Simulation summary

r2SCAN meta-GGA gives Y6C2N [C2/m] (+3% biaxial strain in the (010) plane) a volume of 23.4 Å³ per atom. r2SCAN meta-GGA gives Mo4Ag [I4/m, No. 87] a volume of 16.0 Å³ per atom. Experimentally, AsSb (R-3m) has a volume of 25.35 Å³/atom (diffraction). r2SCAN+D3(BJ) gives AsSb [P6_3/mmc, No. 194] a volume of 24.4 Å³ per atom. DFT (PBEsol) predicts that Hf4V2Ge5 [Ibam, No. 72] has a volume of 16.4 Å³ per atom.